We ran PET-OMat (a learned potential that was trained on PBE), at its own relaxed structure and not DFT's on cubic Laves phase GdIr2 and found that its atomic volume is 18.4 Å^3/atom. Measurements on GdIr2 (Fd-3m) find a volume of 17.93 Å³/atom (diffraction).

When olivine lithium nickel phosphate is calculated with vdW-DF-cx, the atomic volume is 9.7 Å^3/atom. In experiments on it, the volume is 9.81 Å³/atom (diffraction).

We ran vdW-DF3-opt2 on orthorhombic diarsenic pentoxide (#19) and found that its atomic volume is 12.4 Å^3/atom. Measurements on it find a volume of 12.07 Å³/atom (diffraction).

We ran r²SCAN on stannite CCoTS and found that its atomic volume is 19.4 Å^3/atom. As measured, it has a volume of 19.63 Å³/atom (diffraction).